AFQMC on cohesion (against r2SCAN) predicts that monoclinic Ba2Ca(BO3)2 (space group C2/m, #12) has a cohesive energy correction ΔE_coh from AFQMC of -0.08 eV/atom.

DFT-r2SCAN predicts that monoclinic Ni6Fe3Ge3O16 (space group C2, #5) has a maximum on-site magnetic moment of 3.65 μB, a saturation magnetization of 0.66 T and an energy gain of the FM state over the most stable alternative spin configuration of -82 meV per magnetic atom.

As measured, LaPb3 (Pm-3m) has a volume of 30.16 Å³/atom (diffraction). DFT-r2SCAN gives L12 LaPb3 (space group Pm-3m, #221) an average volume per atom of 30 Å³ per atom.

DFT-r2SCAN predicts that hexagonal YRh3B2 (space group P6/mmm, #191) has a bulk modulus of 225 GPa.

DFT-r2SCAN predicts that hexagonal SrMgSi2N4 (space group P-62c, #190) has a density ρ of 3.42 g/cm^3 and a cohesive energy (E_coh) of 5.30 eV/atom.

DFT-PBE gives NaNbO2 (space group P63/mmc) a magnetization M of 0.0 μ_B/atom.

r2SCAN+D3 gives monoclinic EuCl2·2H2O (space group C2/c, #15) a density ρ of 3.68 g/cm^3 and a decomposition energy (negative if stable) of -24 meV/atom.

DFT-r2SCAN gives cubic Cs2HgCdF6 (space group Fm-3m, #225) a magnetization M of 0.0 μ_B/atom.

r2SCAN+U gives orthorhombic KNiO2 (space group Ima2, #46) a magnetization M of 0.0 μ_B/atom.

r2SCAN+rVV10 predicts that monoclinic Cu2CdO4 (space group C2/m, #12) has a density ρ of 6.37 g/cm^3, a decomposition energy (negative if stable) of 137 meV/atom and a cohesive energy (E_coh) of 3.78 eV/atom.

When BAs (F-43m) is measured, the smallest direct gap is 4.12 eV (zinc blende, 300 K, spectroscopic ellipsometry). G0W0@r2SCAN predicts that zinc-blende boron arsenide (start: r²SCAN) has a minimum direct G0W0 band gap (r2SCAN starting point) of 4.29 eV and an E_g,dir − E_g (G0W0 on r2SCAN) of 2.23 eV.

r2SCAN+rVV10 gives rhombohedral YSiTe3 (space group R-3, #148) a magnetization M of 0.0 μ_B/atom.